First-principles data

Task: estimate the r2SCAN+rVV10 result for a 2D sheet of In2ZrI6 (indium zirconium iodide) (R-3) (2 layers).
Answer: ionization potential 5.72 eV

Task: estimate the HSE06+D3 result for a 2D sheet of SnPtO4 (tin platinum oxide) (C2/m) (3 layers).
Answer: ionization potential 8.66 eV

Q: What does DFT-PBEsol give for the (311) surface plane of dicopper oxide (Pn-3m) (3.8 Å film)?
A: The ionization potential is 4.98 eV.
When Cu2O (Pn-3m) is measured, the ionisation energy is 5.15 eV (photoemission threshold).

Task: estimate the HISS+SOC result for a 2D sheet of AlSiTe (R-3m) (2 layers).
Answer: ionization potential 5.27 eV

Task: estimate the DFT-HSE06 result for the (010) surface plane of KGeF3 (P21/m) (11.2 Å film).
Answer: ionization potential 6.79 eV

Task: estimate the HISS result for the (100) surface plane of NaLiZnO2 (sodium lithium zinc oxide) (C2/m) (15.8 Å film).
Answer: ionization potential 5.57 eV

Q: What does optB88-vdW give for the (001) surface plane of cadmium(II) sulfide (P42/mnm) (10.4 Å film)?
A: The ionization potential is 6.00 eV.
As measured, CdS (phase not stated) has an ionisation energy of 7.26 eV (photothreshold).

Task: estimate the DFT-PBEsol result for the (010) surface of Ta2VO6 (C2/m) (7.4 Å film).
Answer: ionization potential 3.02 eV

Task: estimate the DFT-r2SCAN result for the (100) surface plane of ordered Mg0.4Zn0.6S0.2Se0.8 (Imm2) (8.0 Å film).
Answer: ionization potential 6.15 eV

Task: estimate the DFT-r2SCAN result for the (11-20) surface plane of rubidium nickel tribromide (P63/mmc) (10.9 Å film) (remark: not the ground state).
Answer: ionization potential 5.91 eV

Q: What does DFT-PBEsol give for the (11-20) surface plane of ordered ZnS0.5Te0.5 (R3m) (4.0 Å film)?
A: The ionization potential is 5.73 eV.

Q: What does PBEsol+D3 give for the (11-20) surface of InAl3P2Sb2 (R3m) (6.3 Å film)?
A: The ionization potential is 4.99 eV.

Task: estimate the rVV10 result for a sheet of SiSe2 (P-4m2) (3 layers).
Answer: ionization potential 4.90 eV

Task: estimate the DFT-PBEsol result for the (100) surface plane of RbKS (rubidium potassium sulfide) (Pnma) (12.2 Å film).
Answer: ionization potential 2.59 eV

Q: What does HISS give for the (110) surface plane of SrAsH (P21/m) (12.6 Å film)?
A: The ionization potential is 4.22 eV.

Q: What does DFT (LDA) give for the (010) surface plane of ordered PbS0.4Se0.2Te0.4 (Imm2) (9.3 Å film)?
A: The ionization potential is 4.82 eV.

Task: estimate the r2SCAN+rVV10 result for the (001) surface plane of trihafnium tetranitride (C2/m) (5.4 Å film).
Answer: ionization potential 5.15 eV

Task: estimate the DFT-HSE06 result for the (110) surface plane of tin(II) selenide (I4/mmm) (9.1 Å film).
Answer: ionization potential 4.62 eV
When SnSe (orthorhombic (GeS-type, Pnma)) is measured, the ionisation energy is 4.92 eV ((100) face, XPS secondary cut-off).

Task: estimate the LAK result for Te substituting for Se (site 2 of 5) in a sheet of W2Mo3Se10 (1 in 20) (remark: doubtful).
Answer: ionization potential 5.29 eV

Task: estimate the TASK result for the (101) surface of BaCaPb (P4/nmm) (13.3 Å film).
Answer: ionization potential 3.52 eV

Q: What does TASK give for a 2D sheet of nickel disulphide?
A: The ionization potential is 5.25 eV.

Task: estimate the PBEsol+D3(BJ) result for the (100) surface of Ca2GeP2 (Cmc21) (3.8 Å film).
Answer: ionization potential 2.91 eV

Q: What does r2SCAN+D3(BJ)-ATM give for the (111) surface plane of Rb2PdF6 (rubidium palladium fluoride) (Fm-3m) (19.8 Å film)?
A: The ionization potential is 7.38 eV.

Task: estimate the HSEsol result for a 2D sheet of InGaSSe2 (R3m) (1 layer) (remark: doubtful).
Answer: ionization potential 5.23 eV

Q: What does TASK give for the (11-20) surface plane of LaOH (R-3m) (8.0 Å film)?
A: The ionization potential is 4.11 eV.

Task: estimate the DFT-HSE06 result for a (001)-oriented slab of CuBiO3 (copper bismuth oxide) (about 13 Å thick (on the ordered crystal's own axes), with Sb for the outermost Bi).
Answer: ionization potential 6.90 eV

Task: estimate the sX-LDA result for the (100) surface of MgCd2O3 (Cmc21) (10.5 Å film).
Answer: ionization potential 6.71 eV

Q: What does EV93 give for a neutral platinum-site vacancy in a sheet of MnPt3O8 (manganese platinum oxide) (36-atom cell) (remark: not the ground state)?
A: The ionization potential is 6.80 eV.

Task: estimate the DFT-PBEsol result for the (010) surface plane of ordered Mg0.5Cd0.5S0.5Se0.5 (Pm) (10.4 Å film).
Answer: ionization potential 6.10 eV

Task: estimate the DFT-HSE06 result for the (100) surface plane of ordered Cd0.5Hg0.5Te (Pnma) (11.6 Å film).
Answer: ionization potential 5.63 eV

Task: estimate the HISS result for the (100) surface of In2Ga3P4As (Imm2) (4.0 Å film).
Answer: ionization potential 5.92 eV

Task: estimate the DFT (LDA) result for a 2D sheet of ordered HfPtS1.5Se2.5 (remark: doubtful).
Answer: ionization potential 5.72 eV